Calculated properties

PbSnTe3 (R3m) was studied in PBE, where its electronic density of states near the Fermi level (within about 0.2 eV) equals 0.494 states/eV per atom, its elastic tensor component C11 equals 49.78 GPa, its elastic tensor component C12 equals 26.72 GPa, its elastic tensor component C13 equals 22.71 GPa, its elastic tensor component C33 equals 25.24 GPa and its elastic tensor component C44 equals -1.21 GPa.
Within PBEsol, the orthorhombic Zn5S3SeTe(100) surface (Imm2, No. 44) (3.9-Å-thick slab) is found to have a mean NN distance of 2.297 Å, a slab thickness between the outermost nuclei of 3.368 Å and a closest atom–atom distance of 2.236 Å.
Within PBE, indite (iron thioindate) is found to have an atomic volume of 21.7 Å3/atom.
Within r²SCAN, the point defect Zr_{Sc} in cubic Ir7Sc4Si6 (Im-3m, No. 229) (1 in every 8 substituted) is found to have an electronic density of states near the Fermi level (within about 0.4 eV) of 0.394 states/eV per atom.
Within PBE, the C40 niobium disilicide(0001) surface (P6_222, No. 180) (6.6-Å-thick slab) is found to have an E_vac − E_F of 4.15 eV. Experimentally, NbSi2 (P6222) has a work function of 4.2 eV.
A vanadium dopant on a Sn site in triclinic Sn2Cd2GeO8 (P-1, No. 2) (1 in every 4 substituted) was studied in SCAN (remark: doubtful: it includes the strain energy of another functional's geometry), where its energy of substitution equals -2.76 eV.
Within LDA, the neutral point defect V_{Al} (site 1 of 3) in ZrGa2-type Al2Ti (36-atom supercell) is found to have an electronic density of states near the Fermi level (within about 0.4 eV) of 0.550 states/eV per atom.
The (010) surface of Sb4Se3Te3 (C2/m) (8.3 Å film) was studied in MACE-MPA-0 (machine-learned potential), where its surface energy σ equals 0.18 J/m^2.
monoclinic In8Se5S3 (Cm, No. 8) was studied in PET-OMAD-S+D3(BJ) (machine-learned potential) (remark: without LO-TO splitting), where its ω_max(Γ) equals 298 cm^-1.
The point defect Zr_{Y} in cubic Fe4YTb (F-43m, No. 216) (1 in every 4 substituted) was studied in PBEsol, where its total magnetization of the cell equals 48.19 Bohr magnetons and its largest single-site spin moment (m_max) equals 5.706 Bohr magnetons.
Within PBEsol, ε-InAu3 is found to have an a of 4.711 Å, a b of 5.927 Å, a length of lattice vector c of 5.128 Å, a crystallographic density D_x of 16.37 g/cm³, a mean NN distance of 2.899 Å and a closest atom–atom distance of 2.895 Å. In experiments on InAu3 (Pmmn), a = 4.746, b = 5.864, c = 5.168 Å (X-ray diffraction, on the paper's own axes).
The neutral point defect V_{C} in rhombohedral Zr2CO (R-3m, No. 166) (pure-element reservoirs, 28-atom supercell) was studied in MACE-MPA-0 (machine-learned potential), where its ΔE_f equals 2.65 eV.